SrAuBi (No. 194)
functional: GGA-PBE
E$_f$: -0.8 eV per atom

SiTi (No. 119)
functional: MS2
remark: doubtful: it includes the strain energy of another functional's geometry
E$_f$: -0.2 eV per atom
measured: SiTi (Pnma): formation enthalpy -0.741 eV/atom (mass spectrometry)

InBAlN$_3$ (No. 4)
functional: RPBE
remark: doubtful: it includes the strain energy of another functional's geometry
E$_f$: -0.4 eV per atom

SnMoTe$_4$ (No. 10)
functional: r²SCAN+rVV10
E$_f$: -0.1 eV per atom

K$_2$TiAs$_2$ (No. 72)
functional: rev-vdW-DF2
remark: doubtful: it includes the strain energy of another functional's geometry
E$_f$: -0.6 eV per atom

Sn$_2$Ge$_2$Se$_3$Te$_3$ (No. 8)
functional: GGA-PBE
E$_f$: -0.2 eV per atom

Ge$_2$Sn$_5$C$_5$ (No. 8)
functional: r²SCAN
remark: doubtful: it includes the strain energy of another functional's geometry
E$_f$: 0.9 eV per atom

PbMgSeTe (P3m1)
functional: r²SCAN
remark: doubtful: it includes the strain energy of another functional's geometry
E$_f$: -0.8 eV per atom

ZrPtSe$_4$ (No. 10)
functional: PBE+D3(BJ)
E$_f$: -0.8 eV per atom

HfGeSi$_2$O$_8$ (No. 71)
functional: r²SCAN
E$_f$: -2.7 eV per atom

Cd$_4$S$_2$SeTe (No. 12)
functional: GGA-PBEsol
E$_f$: -0.4 eV per atom

MgZn$_5$O$_6$ (No. 146)
functional: r²SCAN
remark: doubtful: it includes the strain energy of another functional's geometry
E$_f$: -1.9 eV per atom

Ag$_3$YBr$_6$ (No. 225)
functional: MS2
remark: doubtful: it includes the strain energy of another functional's geometry
E$_f$: -0.7 eV per atom

TaAs (No. 225)
functional: PET-OMat-S (machine-learned potential)
E$_f$: 0.0 eV per atom

ScGe$_2$SbTe$_5$ (No. 156)
functional: DFT-LDA
E$_f$: -0.4 eV per atom

HfZrGe$_2$O$_8$ (No. 21)
functional: SevenNet-l3i5 (machine-learned potential)
E$_f$: -2.4 eV per atom